| crystal | symmetry | system | measured | theory | remark | result |
|---|---|---|---|---|---|---|
| CoPSe | Fdd2 | - | CoPSe (pyrite-type derivative, Pa-3): density = 6.29 g/cm³ (298 K, high-pressure modification, X-ray density) | PBEsol | - | crystal density 6.47 g/cc; DOS(E_F) 0.04 per eV per atom |
| Cr4CoGaGe2 | I4/mcm | - | - | r2SCAN | - | formation energy per atom -0.1 eV/atom |
| β-AgAlO2 | - | - | - | PBE | - | formation energy per atom -1.9 eV/atom |
| lacunar spinel GaV4Se8 | F-43m | - | GaV4Se8 (rhombohedral lacunar spinel, R3m): saturation moment per atom = 0.06462 μB (single crystal, in a saturating field, SQUID magnetometry) | PBE | - | net spin moment 0.4 μB/atom |
| FeIrAs4 | P2/m | - | - | r2SCAN | the magnetic order is undecided | highest magnetic moment on any atom 0.92 Bohr magnetons; saturation magnetic polarisation J_s 0.00 T; magnitude of the spin polarisation of the Fermi-level density of states 0.0 %; E(lowest non-FM order) − E(FM) 0.0 meV per magnetic atom |
| Ca5Mn2O7 | P-1 | transition: Néel | - | r²SCAN+U fit to orders, Monte Carlo | - | antiferromagnetic ordering temperature T_N by total-energy mapping 12 K |
| TiVO4 | P212121 | - | - | r²SCAN+U | - | highest magnetic moment on any atom 0.83 Bohr magnetons; saturation magnetic polarisation J_s 0.21 T; E(lowest non-FM order) − E(FM) 6 meV per magnetic atom |
| KLaAg2Te4 | I4mm | - | - | r²SCAN+rVV10 | - | computed band gap E_g 0.0 eV |